Calculated properties

DFT-LDA gives δ′-NbN a cell volume per atom of 10.2 Å³/atom. In experiments on it, the volume is 10.55 Å³/atom (diffraction).

GGA-PBEsol predicts that an isolated sheet of ReWSe4 has a theoretical Eg of 0.00 eV.

PBE+U gives CoTeO4 (space group P21/c) a cell volume per atom of 11.6 Å³/atom.

GGA-PBEsol gives Al3AsBi2 (space group P3m1) an elastic tensor component C44 of 22.77 GPa, a ν_VRH of 0.283, a longitudinal wave velocity of the polycrystalline aggregate of 3.884 km s⁻¹, an isotropic aggregate VS of 2.136 km s⁻¹ and a Debye characteristic temperature from elastic data of 231.3 K.

GGA-PBEsol gives VWN2 (space group P-3m1) (same cell size and shape as CrWN2) a softest optical mode frequency at q = 0 (negative if unstable) of 223.2 cm^-1.

WC gives In3GaSbAs3 (space group Pm) (-2.25% biaxial strain in the (001) plane) a cell volume per atom of 27.5 Å³/atom.

PBE+D3(BJ) gives ZrPtS4 (space group P2/c) (at p = 2 GPa) a unit-cell edge length a of 5.498 Å, a unit-cell parameter b of 6.827 Å, a lattice constant c of 6.114 Å, a calculated density of 6.002 g/cc, an avg. NN distance rNN of 2.434 Å and a shortest S–neighbor distance in the first coordination shell of 2.392 Å.

GGA-PBEsol predicts that AlMoN2 (space group P-3m1) (at p = 1.5 GPa) has a relative change in volume ΔV/V0 of -0.474 %.

GW (G₀W₀@PBE) gives AlB3N4 (space group P3m1) (biaxially strained by -2% in the (11-20) plane) a theoretical minimum vertical band gap of 6.701 eV.

GGA-PBEsol predicts that InScN2 (space group P4/mmm) has an elastic tensor component C33 of 310.6 GPa and an elastic tensor component C44 of 129.1 GPa.

DFT-LDA gives NbW2MoC4 (space group Cmm2) an electronic density of states near the Fermi level (within about 0.2 eV) of 0.357 states/eV per atom.

PET-OMat-S (machine-learned potential) predicts that BiRuO3 (space group R3c) has a softest optical mode frequency at q = 0 (negative if unstable) of 80.76 cm^-1.